2H-zinc(II) sulfide(10-10), thickness t = 6.7 Å | PBEsol | E_vac − E_VBM 6.06 eV [measured: ZnS (phase not stated): ionisation energy = 7.5 eV]
zinc-blende InP (F-43m), (110) surface, 8.3 Å film | PBE | E_vac − E_VBM 5.25 eV [measured: ionisation energy = 5.69 eV (zincblende, (110) face, 300 K, photoemission)]
tantalum(V) oxide(010) (Pmmn), thickness t = 13.0 Å | PBEsol | E_vac − E_VBM 5.64 eV
InGaSe2 (P6_3mc), two-dimensional (2D) nanosheet, N = 2 layers | LDA (remark: doubtful) | E_vac − E_VBM 5.61 eV
monoclinic hafnium dioxide(010) (P2_1/c), thickness t = 7.7 Å | PBE | E_vac − E_VBM 3.70 eV
Pb3Se2Te(100) (Immm), thickness t = 4.5 Å | PW91 | E_vac − E_VBM 4.52 eV
In4AlP4As (R3m), (11-20) surface, 6.2 Å film | PBEsol | E_vac − E_VBM 5.28 eV
KSn2AsBr2 (P-6m2), (11-20) surface, 6.3 Å film | PBE | E_vac − E_VBM 4.35 eV
HfZr3O8(010) (Immm), thickness t = 6.9 Å | PBEsol | E_vac − E_VBM 7.41 eV
GeSiO4(001) (P2_1), thickness t = 14.1 Å | PBEsol | E_vac − E_VBM 8.08 eV
3R-tungsten disulphide, two-dimensional (2D) nanosheet, layer count 1 | rev-vdW-DF2 | E_vac − E_VBM 5.91 eV [measured: WS2 (R3m): ionisation energy = 5.74 eV (film, 1 layer)]
CdPbO2(010) (P2_1/m), thickness t = 8.0 Å | PBEsol | E_vac − E_VBM 5.20 eV
CuZn2As2O8 (P-1), (001) surface, 6.3 Å film | r²SCAN | E_vac − E_VBM 7.84 eV
Cu2AlGaO4(11-20) (P-3m1), thickness t = 5.9 Å | PBE | E_vac − E_VBM 4.86 eV
wurtzite germanium carbide(10-10), H-terminated 14.1 Å slab | r²SCAN | E_vac − E_VBM 4.44 eV
skippenite (Bi2Se2Te), two-dimensional (2D) nanosheet, N = 2 layers | r²SCAN+D4 | E_vac − E_VBM 5.70 eV
Pb2ZrTiO6 (Amm2), (010) surface, 8.0 Å film | PBEsol | E_vac − E_VBM 5.45 eV
anatase TiO2 (I41/amd), (110) surface, 4.0 Å film | LDA+U | E_vac − E_VBM 6.12 eV [measured: TiO2 (anatase, I41/amd): ionisation energy = 7.3 eV (valence band maximum relative to vacuum)]
TaNbO5 (Cm), (010) surface, 3.8 Å film | vdW-DF-C09 | E_vac − E_VBM 6.55 eV
strontium monotelluride, (001) surface slab, ca. 13 Å thick, outermost strontium exchanged for barium | PW91 | E_vac − E_VBM 3.66 eV
BiSbSe3, two-dimensional (2D) nanosheet | HSE06@PBE | E_vac − E_VBM 5.94 eV
Ge2Sb2Se5(010) (Cm), thickness t = 5.6 Å | LDA | E_vac − E_VBM 4.71 eV
GaS, neutral S vacancy in a sheet, 36-atom cell | HSE06@PBE | E_vac − E_VBM 6.09 eV
MoSeTe (R3m), two-dimensional (2D) nanosheet, layer count 1 | LDA (remark: doubtful) | E_vac − E_VBM 5.81 eV
SrCdF4 (R-3m), (11-20) surface, 7.9 Å film | PBEsol | E_vac − E_VBM 6.67 eV
Y2Sc2InN5(110) (I4mm), thickness t = 4.7 Å | PBEsol | E_vac − E_VBM 3.21 eV
diamond cubic elemental silicon(001) (Fd-3m), H-terminated 16.3 Å slab | PBEsol | E_vac − E_VBM 4.84 eV
PtS2 (P-3m1), sheet, 1 layer | optB88-vdW | E_vac − E_VBM 6.67 eV
ZrSn2S6 (C2/m), two-dimensional (2D) nanosheet, N = 2 layers | rev-vdW-DF2 | E_vac − E_VBM 6.76 eV
Cd2ZnTe3 (Imm2), (010) surface, 20.2 Å film | optB88-vdW | E_vac − E_VBM 5.23 eV
HfSnO4(100) (Cmmm), thickness t = 13.4 Å | PBEsol | E_vac − E_VBM 7.50 eV
Al2PAs(11-20) (R3m), thickness t = 7.9 Å | LDA | E_vac − E_VBM 5.73 eV